Within PBE, tetragonal O3SrZr (P4mm) is found to have a calculated minimum direct band gap of 3.663 eV.
A two-dimensional crystal of GaTe (+6% in-plane uniaxial strain perpendicular to the shortest lattice vector, other dimensions fixed) was studied in WC, where its electron effective mass equals 0.11 m_0.
Within PBEsol, a two-dimensional crystal of AsFe2I (uniaxial ΔL/L0 = +1% along the in-plane direction orthogonal to a shortest lattice vector) is found to have an electronic density of states near the Fermi level (within about 0.2 eV) of 0.612 states/eV per atom, a spin polarisation of the electronic states near the Fermi level of -10.51 % and a highest spin moment of any atom of 2.544 Bohr magnetons.
rutile O2Ti ((100)-plane biaxial strain: -1.5%) was studied in PBE, where its calculated minimum direct band gap equals 1.950 eV. When unstrained O2Ti (rutile, P42/mnm) is measured, the smallest direct gap is 3.2 eV.
Within PBE, orthorhombic MoO6W (Amm2) (remark: doubtful: it includes the strain energy of another functional's geometry) is found to have an E_form of -1.97 eV/atom.
Within PBEsol, Bi2ScFeO6 (R3) (+1% biaxial strain in the (11-20) plane) is found to have a magnetization M of 0.50 Bohr magnetons per atom.
Within MACE-MPA-0 (machine-learned potential), rhombohedral HfO6Pb2Zr (R3m) is found to have an incompressibility of 126 GPa.
Within r2SCAN, 3C-CSi (F-43m) ((111)-plane biaxial strain: +1%) is found to have an energy relative to the unstrained structure of 3.600 meV per atom and an average in-plane stress (σxx + σyy)/2 (tensile > 0) of 5.959 GPa.
monoclinic Cl4Tl2Zn (P21) was studied in TPSS, where its calculated minimum direct band gap equals 4.223 eV.
Within AM05, GeSn2N4 (P21/m) (+2% uniaxial strain along [001], other dimensions held) (remark: doubtful: the gap is so narrow that the bands may be crossed or inverted) is found to have a calculated E_gap of 0.14 eV.
Within GW (G₀W₀@PBE), HfPtS4 (P2/m) is found to have a calculated E_gap of 1.41 eV.
Co4Ti3Al (Im-3m) was studied in MACE-MPA-0 (machine-learned potential), where its polycrystalline longitudinal elastic wave velocity vl equals 6.087 km s⁻¹, its aggregate shear-wave velocity VS equals 3.027 km s⁻¹ and its Debye temperature from elastic constants equals 433.3 K.
Within PBE, D03 Fe3Ga (Fm-3m) is found to have a volume of 12.1 Å3/atom. Measurements on Fe3Ga (Pm-3m) find a volume of 12.67 Å³/atom (diffraction).
Within r2SCAN, cubic NSc3Y (Pm-3m) is found to have an E_form of -0.58 eV/atom.
Within LDA, tetragonal BaHf2O6Sr (P4/mmm) is found to have a volume of 13.8 Å3/atom.
Within LDA, rhombohedral GaInSb2 (R-3m) is found to have a calculated E_gap of 0.00 eV. As measured, Ga0.5In0.5Sb (alloy, F-43m) has a band gap of 0.43 eV.
Ta5TiC3Si3 (Cm) was studied in SCAN, where its electronic density of states near the Fermi level (within about 0.4 eV) equals 0.395 states/eV per atom.
Within WC, orthorhombic Co3IrSi8 (Cmmm) is found to have an electronic density of states near the Fermi level (within about 0.4 eV) of 0.319 states/eV per atom.
Within PBEsol, trigonal Cu2InO4Sc (P-3m1) ((0001)-plane biaxial strain: +1%) (remark: without LO-TO splitting) is found to have a maximum zone-center phonon frequency (no LO-TO splitting) of 727 cm⁻¹.
10H-SZn ((10-10) in-plane biaxial strain of +3%, no out-of-plane cell relaxation) was studied in Stillinger-Weber (force field), where its energy relative to the unstrained structure equals 16.89 meV per atom and its average in-plane stress (σxx + σyy)/2 (tensile > 0) equals 4.445 GPa.
Within MACE-MPA-0 (machine-learned potential), rhombohedral AlGa2InO6 (R3) (-1.5% uniaxial strain parallel to [0001]) is found to have an energy relative to the unstrained structure of 1.764 meV per atom and a uniaxial tensile stress (negative in compression) of -3.626 GPa.
Within PBE, cubic CSi7 (P-43m) is found to have a crystallographic density Dx of 2.461 g/cm^3, an average nearest-neighbor distance of 2.142 Å, a lattice parameter a of 5.202 Å and an average distance from the C site to its 4 nearest neighbors of 2.024 Å.
tetragonal GaInTe2 (P4/mmm) was studied in PW91 (remark: doubtful), where its mean magnitude of the group velocity on the Fermi surface equals 7.526 10⁵ m/s.
Within rev-vdW-DF2, orthorhombic Mo3Te8W (Imm2) ((010)-plane biaxial strain: +1%) is found to have a mh* (harmonic average over directions) of 1.379 m_0, an energy relative to the unstrained structure of 2.233 meV per atom and an average in-plane stress (σxx + σyy)/2 (tensile > 0) of 1.459 GPa.
monoclinic AlFeLa2O6 (C2/m) was studied in MACE-MPA-0 (machine-learned potential), where its volume equals 11.9 Å3/atom.
Within optB88-vdW, ScAlN2 (R-3m) (+1% uniaxial strain along [11-20]) is found to have a volume of 10.0 Å3/atom.
rhombohedral AlLa2O6Sc (R-3) ((0001) in-plane biaxial strain of +1.6%, no out-of-plane cell relaxation) was studied in PBE, where its average nearest-neighbor distance equals 2.073 Å, its minimum distance from O to its nearest neighbors equals 1.961 Å and its maximum distance from O to its first-shell neighbors equals 2.118 Å.
tetragonal O6Pb2RuTi (P4/mmm) was studied in TPSS, where its magnetization M equals 0.14 Bohr magnetons per atom.
rhombohedral Ga2Ge3Te6 (R3m) ((0001)-plane biaxial strain: -2%) was studied in vdW-DF-cx, where its electronic density of states near the Fermi level (within about 0.4 eV) equals 0.300 states/eV per atom, its energy relative to the unstrained structure equals 5.567 meV per atom and its average in-plane stress (σxx + σyy)/2 (tensile > 0) equals -1.785 GPa.
EuO (Fm-3m) (+1% uniaxial strain along [111], other dimensions held) was studied in PBE, where its calculated E_gap equals 0.00 eV. In experiments on unstrained EuO (rocksalt, Fm-3m), the band gap is 1.12 eV (298 K).
Within PBE, monoclinic Au3Ni3Sn2 (Pm) is found to have an E_form of -0.04 eV/atom.
Mg3Zn4S3Se4 (Imm2) (-3% biaxial strain in the (001) plane) was studied in SevenNet-l3i5 (machine-learned potential), where its energy relative to the unstrained structure equals 8.185 meV per atom and its average in-plane stress (σxx + σyy)/2 (tensile > 0) equals -1.932 GPa.